First-principles data

hexagonal diamond silicon (No. 194), uniaxial strain ε = +0.5% along [1$\bar{1}$00]
functional: SCC-DFTB (tight binding)
remark: without LO-TO splitting
top zone-centre optical mode: 508 cm⁻¹
lab value: unstrained Si (4-layer polytype, P63/mmc): highest zone-centre phonon 516 cm⁻¹ (powder, Raman at room temperature)

cubic RbAgF$_3$ (No. 221)
functional: r²SCAN
remark: without LO-TO splitting
top zone-centre optical mode: 441 cm⁻¹
lab value: RbAgF3 (tetragonal distorted perovskite, I4/mcm): highest zone-centre phonon 477 cm⁻¹ (powder, 300 K, Raman)

trigonal zinc silicon nitride (No. 156), 3 GPa
functional: GGA-PBE
remark: without LO-TO splitting
top zone-centre optical mode: 1001 cm⁻¹

cubic PtAsCu$_6$ (No. 225)
functional: PET-OMat-S (machine-learned potential)
remark: without LO-TO splitting
top zone-centre optical mode: 228 cm⁻¹

B2 AuZn (Pm-3m)
functional: r²SCAN+rVV10
remark: without LO-TO splitting
top zone-centre optical mode: 146 cm⁻¹

trigonal W$_2$ReO$_9$ (No. 164)
functional: PET-OMAD-S (machine-learned potential)
remark: without LO-TO splitting
top zone-centre optical mode: 1003 cm⁻¹

fluorite-type cobalt disilicide (No. 225), (111) in-plane biaxial strain of -1%
functional: r²SCAN
remark: without LO-TO splitting
top zone-centre optical mode: 362 cm⁻¹

monoclinic Au$_3$Ag$_3$Sn$_2$ (No. 6)
functional: PET-OMat-S (machine-learned potential)
remark: without LO-TO splitting
top zone-centre optical mode: 168 cm⁻¹